According to DFT (PBEsol), Ga3AgSc2 (Pmm2) (external pressure of 16 GPa) (remark: without LO-TO splitting) has a highest optical phonon frequency at Γ of 307 cm⁻¹.
According to r2SCAN+D4, Na3TeF (Pm-3m) (+1.2% uniaxial strain along [111]) (remark: without LO-TO splitting) has a highest optical phonon frequency at Γ of 244 cm⁻¹.
At the Stillinger-Weber (force field) level, zinc-blende ZnS (F-43m) (remark: without LO-TO splitting) shows a highest optical phonon frequency at Γ of 473 cm⁻¹. When ZnS (F-43m) is measured, the highest zone-centre phonon is 277 cm⁻¹ (Raman scattering at room temperature).
At the SG4 level, SrSi2-type BaSi2 ((111) biaxial strain, ε = -1%) (remark: without LO-TO splitting) shows a highest optical phonon frequency at Γ of 393 cm⁻¹. Measurements on BaSi2 (orthorhombic, Pnma) find a highest zone-centre phonon of 486 cm⁻¹ (film, Raman microscopy).
At the r2SCAN meta-GGA level, NiFe2V (R-3m) (at the lattice parameters of MnFe2Ni) (remark: doubtful; without LO-TO splitting) shows a highest optical phonon frequency at Γ of 326 cm⁻¹.
At the HSE06 hybrid DFT level, In4Ni2Y (I4/mmm) (remark: without LO-TO splitting) shows a highest optical phonon frequency at Γ of 206 cm⁻¹.
At the BEEF-vdW level, Al5N2P3 (R3m) (remark: without LO-TO splitting) shows a highest optical phonon frequency at Γ of 705 cm⁻¹.
According to DFT (PBEsol), PbHgSeTe (P3m1) (remark: without LO-TO splitting) has a highest optical phonon frequency at Γ of 162 cm⁻¹.
According to r2SCAN meta-GGA, AsNO (Cc) (at the lattice parameters of PNO) (remark: without LO-TO splitting) has a highest optical phonon frequency at Γ of 1009 cm⁻¹.
At the DFT (PBEsol) level, rock-salt HfC (Fm-3m) ((111) biaxial strain, ε = +3%) (remark: without LO-TO splitting) shows a highest optical phonon frequency at Γ of 419 cm⁻¹.
At the MACE-MPA-0 (machine-learned potential) level, Ru2V (Immm) (remark: without LO-TO splitting) shows a highest optical phonon frequency at Γ of 184 cm⁻¹.
At the HSE06 hybrid DFT level, SnGe4Si (Imm2) (external pressure of 1.5 GPa) (remark: without LO-TO splitting) shows a highest optical phonon frequency at Γ of 390 cm⁻¹.